KF·4H2O (P21/c): calculated and measured properties

### Density
| source | value | notes |
|---|---|---|
| r²SCAN+rVV10 | 1.51 g/cm³ | calculated |
| measured | 1.45 g/cm³ | - |
| measured | 1.455 g/cm³ | 291 K |

### Formation energy
| source | value | notes |
|---|---|---|
| r²SCAN+rVV10 | -1.344 eV/atom | calculated |
| measured | -418 kcal/mol for KF(H2O)4, or -1.295 eV/atom | formation enthalpy, 298 K |

### Volume
| source | value | notes |
|---|---|---|
| r²SCAN+rVV10 | 10.23 Å³/atom | calculated |
| measured | 10.71 Å³/atom | diffraction |